CdAt$_{2}$ in I$\bar{4}$2d; GGA-PBEsol; hole mass (harmonic mean over directions): 0.381 m_e; shear modulus (Hill average): 5.04 GPa; Young's modulus (Hill average): 12.83 GPa; elastic constant C11: 12.95 GPa; elastic constant C12: 5.82 GPa
orthorhombic BeAg2SnTe4 in Ama2; r²SCAN; volume: 30.6 Å³ per atom
thiourea (thiocarbamide) in Pnma; rVV10; volume: 10.5 Å³ per atom; vs measured: volume 11.27 Å³/atom (diffraction)
Na$_{2}$AgTlF$_{6}$ in R3, under biaxial strain of -3% in the (11$\bar{2}$0) plane, other dimensions fixed; HSE06; theoretical smallest direct gap: 2.852 eV; energy relative to the unstrained cell: 9.400 meV/atom; mean in-plane stress, positive in tension: -2.944 GPa
Hf$_{4}$NbMoN$_{6}$ in Amm2; r²SCAN; density of states within about 0.4 eV of the Fermi level: 0.302 states/eV per atom; shear modulus (Hill average): 167.6 GPa; Young's modulus (Hill average): 421.1 GPa; Poisson's ratio (Hill average): 0.256; longitudinal speed of sound in a polycrystal: 6.473 km/s; transverse speed of sound in a polycrystal: 3.705 km/s
MnCdZn$_{2}$ in I4/mmm; r²SCAN; volume: 16.0 Å³ per atom
TaRuFeAl in F-43m; RPA@r2SCAN; formation energy: -0.57 eV per atom
Pd$_{4}$In$_{3}$Sn$_{2}$ in C2/m; HSE06; density of states within about 0.2 eV of the Fermi level: 0.287 states/eV per atom
CrAu3 in I4/mmm; HSE06; formation energy: -0.14 eV per atom
MnCo$_{7}$ in P$\bar{6}$m2; r²SCAN (remark: doubtful: the result may have an error that comes from the set-up or the analysis); elastic constant C11: 148.8 GPa; elastic constant C12: 337.4 GPa; elastic constant C44: 45.92 GPa
F in P21/c; rev-vdW-DF2; β of the conventional cell: 120.8 °
SnPb$_{4}$Se$_{4}$Te in R3m; r2SCAN+rVV10; volume: 29.6 Å³ per atom
SiGe$_{3}$N$_{4}$O$_{2}$ in P1, (001) biaxial strain, ε = +4.5%; r2SCAN+rVV10; hole mass (harmonic mean over directions): 4.196 m_e
ReNi$_{5}$Al in P4/mmm, at the lattice parameters of MnNi$_{5}$Al; GGA-PBEsol; density of states within about 0.4 eV of the Fermi level: 0.876 states/eV per atom; shear modulus (Hill average): 68.14 GPa; Young's modulus (Hill average): 185.1 GPa; elastic constant C11: 298.8 GPa; elastic constant C12: 235.8 GPa; elastic constant C13: 183.2 GPa
NbW in Cmmm; LDA; density of states within about 0.4 eV of the Fermi level: 0.741 states/eV per atom
C2Cl16Si6 in P-1, at 1.5 GPa; r2SCAN+D3(BJ); lattice constant a: 8.222 Å; lattice constant b: 8.626 Å; lattice constant c: 8.775 Å; density: 2.361 g/cm³; mean distance to the nearest neighbour: 1.981 Å; shortest distance from Cl to its first shell of neighbours: 2.014 Å
Zr$_{2}$TiS$_{3}$Se$_{3}$ in R3, -0.5% uniaxial deformation along [11$\bar{2}$0]; HSE06+D3; volume: 23.3 Å³ per atom
Co$_{5}$Al in P$\bar{6}$2m, (0001) biaxial strain, ε = -2%; GGA-PBEsol; density of states within about 0.2 eV of the Fermi level: 1.310 states/eV per atom; spin polarisation near the Fermi level: -64.41 %; largest spin moment on one atom: 1.344 μB; magnetocrystalline anisotropy (positive for an easy axis): -0.031 meV/atom; magnetocrystalline anisotropy per volume (positive for an easy axis): -0.470 MJ/m³; orbital moment of the most magnetic element: 0.060 μB
C$_{2}$H$_{4}$S$_{2}$ in Pna2$_{1}$; rVV10; density: 1.419 g/cm³; mean distance to the nearest neighbour: 1.288 Å; lattice constant a: 12.22 Å; lattice constant b: 3.983 Å; lattice constant c: 8.861 Å; mean distance from the S site to its first shell of neighbours: 1.515 Å
rhombohedral RuCl2F6 in R-3; PBEsol+DMFT; largest lasting moment of a d shell in the paramagnet: 2.567 μB; largest instantaneous moment of a d shell: 2.808 μB
WSSe, 2D slab; optB88-vdW; theoretical band gap: 1.69 eV
TaTiSe$_{4}$ in P2/m; MS1 (remark: doubtful: it includes the strain energy of another functional's geometry); formation energy: -0.94 eV per atom
TaPd in P4/nmm; LDA; density of states within about 0.2 eV of the Fermi level: 0.568 states/eV per atom; mean Fermi velocity: 4.470 10⁵ m/s; shear modulus (Hill average): 69.70 GPa; Young's modulus (Hill average): 191.2 GPa; elastic constant C11: 294.8 GPa; elastic constant C12: 267.2 GPa
alpha-silver gallate, -0.8% uniaxial deformation along [0001]; HSE06+BSE; refractive index at 589 nm with excitons: 2.507
Ti$_{10}$B$_{5}$CSi$_{4}$ in Pm; r2SCAN+D3(BJ); density of states within about 0.4 eV of the Fermi level: 0.436 states/eV per atom
Ag$_{10}$Au$_{2}$In$_{3}$Bi in Pmmm; GGA-PBEsol; volume: 18.2 Å³ per atom
Ti2MoPt in P4/mmm; r²SCAN; formation energy: -0.66 eV per atom
GeSe2 in P-3m1; rev-vdW-DF2; volume: 23.0 Å³ per atom
Al$_{3}$NiRu in P3m1; r²SCAN; bulk modulus: 148 GPa
CuCr$_{4}$AlSe$_{8}$ in F$\bar{4}$3m, +2% uniaxial deformation along [110]; GGA-PBEsol; magnetic moment: 0.85 μB per atom
Al$_{4}$As$_{3}$Sb in I2$_{1}$2$_{1}$2$_{1}$; r2SCAN+rVV10; onset of strong absorption (10 per μm): 2.837 eV; reflectance at 589 nm: 30.43 %; refractive index at 589 nm: 3.459; extinction coefficient at 589 nm: 0.061; refractive index at 193 nm: 1.230; extinction coefficient at 193 nm: 2.608
HfZrSbAs in P6$_{3}$mc; GGA-PBEsol; density of states within about 0.4 eV of the Fermi level: 0.282 states/eV per atom; energy relative to the P-6m2 order: -0.876 meV/atom